Compound	Space group	Case	measured	Theory	Remark	Result
trigonal C2 Hf3 P1	P-3m1, No. 164	-	-	SevenNet-0 (machine-learned potential)	-	wavenumber of the lowest-lying optical phonon at the Brillouin zone centre (negative if imaginary) 88.55 cm⁻¹
rhombohedral Al2 Mg1 Te4	R-3m, No. 166	-	-	rev-vdW-DF2	-	calculated smallest valence-to-conduction band gap at the same k-point 0.637 eV
PtAuAgIn	P42/mmc	-	-	r2SCAN+SOC	-	formation enthalpy -0.2 eV per atom
rhombohedral silicon monophosphide	R3m, No. 160	-	SiP (Cmc21): band gap = 1.71 eV	r2SCAN-L	-	calculated E_gap 0.5 eV
hexagonal Ba1 O1 Se1 Zn1	P6_3mc, No. 186	on the lattice of BaZnOS	-	r2SCAN+D3(BJ)	without LO-TO splitting	maximum zone-center phonon frequency (no LO-TO splitting) 625 cm⁻¹
cubic zirconium oxide	Fm-3m, No. 225	-	-	DFT (r2SCAN)	-	total energy with respect to the P42/nmc structure 28.71 meV/atom
rhombohedral Cd8 S6 Se1 Te1	R3m, No. 160	+1% uniaxial strain along [0001]	-	r2SCAN50	-	calculated smallest valence-to-conduction band gap at the same k-point 2.749 eV; E_strain 0.626 meV/atom; applied uniaxial stress (σ > 0 for tension) 0.757 GPa
rhombohedral Al7 P5 Sb2	R3m, No. 160	-	-	DFT-PBEsol	-	C44 33.13 GPa; VRH Poisson's ratio 0.283; empirically predicted hardness HV 5.568 GPa; isotropic aggregate VP 6.302 km s⁻¹; polycrystalline shear wave velocity 3.467 km s⁻¹; Debye temperature ΘD from the average sound velocity 406.3 K
monoclinic Br1 Fr1 I2 Rb2	Cm, No. 8	-	-	DFT-PBEsol	-	average electronic part of the relative permittivity 2.849; directionally averaged long-wavelength refractive index 1.688
InAlGa2O6	Cm	-	-	DFT-PBEsol	-	mean atomic volume 11 Å³/atom
rhombohedral Ge3 Pb4 Sn1	R3m, No. 160	-	-	DFT (r2SCAN)	-	mean atomic volume 33 Å³/atom
monoclinic Cu3 O6 Sc2 Y1	C2/m, No. 12	-	-	hybrid DFT (HSE06)	-	maximum zone-centre phonon frequency ω_max of the modelled cell 693.1 cm⁻¹; formation energy referenced to the R-3m phases of ScCuO2 and YCuO2 12.49 meV/atom